First-principles data

Compound; Symmetry; Case; measured; Method; Remark; Result
SrNiGe2O6; C2/c, no. 15; -; -; PBE+U; -; magnetization M 0.0 μB/atom
WZrS4; -; isolated sheet, on the lattice of WMoS4; -; GGA-PBE; -; density of states within about 0.2 eV of the Fermi energy 0.460 states/eV per atom
ScIn2YN4; P3m1, no. 156; -; -; r²SCAN; -; atomic volume 16 Å³/atom
Ti2SiGe; Pmmm, no. 47; -1.5% biaxial strain in the (001) plane, other dimensions held; -; GGA-PBEsol; -; "density of states within about 0.2 eV of the Fermi energy 0.583 states/eV per atom; E_strained − E_unstrained 9.049 meV per atom; half-trace of the in-plane stress tensor (compression negative) -5.856 GPa"
GaCu3; Pm-3m, no. 221; -; -; MACE-MPA-0 (machine-learned potential); -; formation energy per atom -0.1 eV/atom
TaAlW5Mo; R3m, no. 160; -; -; PET-OMat-S (machine-learned potential); -; formation energy per atom 0.0 eV/atom
MnFePtPd; Pmmm, no. 47; at 10 GPa; -; SevenNet-0 (machine-learned potential); -; atomic volume 13 Å³/atom
InGaAl2N4; P-42m, no. 111; +1.6% uniaxial strain along [001]; -; GLLB-SC; -; harmonic average of the effective mass of holes over crystal directions 0.547 m_e
HfSnSe2Te2; -; isolated sheet; -; GGA-PBE; doubtful; work function 5.1 eV
caesium lithium sulphate; P6_3, no. 173; -; CsLiSO4 (Pnma): volume = 16.19 Å³/atom (diffraction); MACE-MPA-0 (machine-learned potential); -; atomic volume 17 Å³/atom
InAuO; Cmme, no. 67; -; -; r²SCAN; -; formation energy per atom -0.3 eV/atom
NiAs-type manganese(II) selenide; -; -2% biaxial strain in the (0001) plane; unstrained MnSe (NaCl type, Fm-3m): band gap = 2.5 eV; PBE0; doubtful: the step to a band edge, which was taken from another method's bands, may not hold here; calculated VBM–CBM gap 2.3 eV
Pr2Cr12Ni9C6; Fm-3m, no. 225; -; -; GGA-PBE; -; unit cell dimension a 10.80 Å
iron(III) antimonate; Cmmm, no. 65; -1.2% uniaxial strain along [010]; unstrained FeSbO4 (rutile, P42/mnm): density = 6 g/cm³ (powder); r²SCAN; -; "unit cell dimension a 6.450 Å; b 6.615 Å; length of lattice vector c 3.097 Å; ρ_calc 6.073 g cm⁻³; ⟨d_NN⟩ 1.982 Å; distance from antimony to the closest atom in its first coordination shell 1.958 Å"
IrPdSi2; P2_1/m, no. 11; -; -; GGA-PBEsol; -; formation energy per atom -0.7 eV/atom
SrNbO2Se; P4/mmm; -; -; GGA-PBEsol; -; density of states within about 0.2 eV of the Fermi energy 0.306 states/eV per atom